Computed values

crystal	symmetry	system	functional	remark	result	experimental value
Cr2B	I4/mcm	(112) facet, ISPIN = 1	DFT-r2SCAN	-	surface energy 3.8 J/m2	-
Ga8Te	I4/mmm	-	DFT-r2SCAN	-	volume 20 Å³/atom	-
Co2FeGa	Fm-3m	-	phonons alone in PBEsol, with the spins held in order, at 300 K	-	phonon-limited resistivity at 300 K 6.09 μΩ cm; phonon-limited mean free path of electrons at 300 K 22.1 nm	resistivity 20 μΩ cm (polycrystal, 295 K, DC four-terminal)
MnAg2SiSe4	Pmn2_1	-	DFT-r2SCAN	-	formation energy -0.5 eV/atom	-
InCuBaF7	C2/c	-	DFT-HSE06	-	calculated least direct gap 5.33 eV	-
PbDy2Te4	P2/m	(111) surface	DFT-r2SCAN	-	surface energy 0.3 J/m2	-
Na2SrCl4	Cmcm	(021) surface	DFT-r2SCAN	-	surface energy 0.3 J/m2	-
BeSiP2	I-42d	-	strained cells' stresses (r2SCAN)	-	longitudinal modulus, as AMSET was given it 201 GPa	-
ordered Sc3.5In1.5N	I4/mmm	temperature: 300, mass of: In, mass: 45.0	Boltzmann equation in the hybrid HSE06, with In's mass set to 45	without scattering by electrons; metallic, and in good metals electrons carry most of the heat; the lattice part leaves out scattering by electrons, so may be too high	lattice thermal conductivity along b at 300 K by the Boltzmann equation in HSE06, with one element's mass changed 17.23 W/(m K); lattice thermal conductivity along c at 300 K by the Boltzmann equation in HSE06, with one element's mass changed 4.23 W/(m K)	-
NbLi5O5	P-1	-	DFT-HSE06	-	calculated least direct gap 5.59 eV; density 3.20 g/cm³; energy above competing phases 5 meV/atom	-
Sr5P8	C2/m	-	AMSET without the carriers' screening of phonons (r2SCAN's bands fitted to HSE06's, with spin-orbit coupling)	-	mobility of holes at 600 K by AMSET 6 cm²/(V s); peak power factor with holes at 600 K by AMSET 3.7 μW/(cm K²); Seebeck coefficient with 10¹⁹ holes per cm³ at 600 K by AMSET 404 μV/K; peak figure of merit with holes at 600 K for an assumed lattice 0.21; mobility of holes at 600 K by AMSET along the second-best axis 6 cm²/(V s); rate at which polar phonons scatter holes in the pure crystal at 600 K 287.6 per ps	-
Cr3AlC2	P63/mmc	-	DFT-r2SCAN	-	mean ε2 of the transitions between bands from 800 to 2500 nm 35.3; mean absorption of a small sphere in water from 700 to 1350 nm 5.76 μm² per μm³; mean absorption of a small sphere in water from 400 to 700 nm 14.2 μm² per μm³	-
Pb2Cd3O7	Cmc21	-	r2SCANh	-	net magnetic moment 0.0 μB/atom	-
MnBiCsCl6	P312	(11-22) facet	r2SCAN+U+rVV10	-	surface energy 0.2 J/m2	-
AlAuTe2	Ibam	-	DFT-r2SCAN	-	electronic permittivity by r2SCAN 8.34	-
CdSr3O4	Pm-3m	-	MPB, on r2SCAN with the gap of HSE06	-	shortest wavelength at which a waveguide's dispersion is anomalous 953 nm	-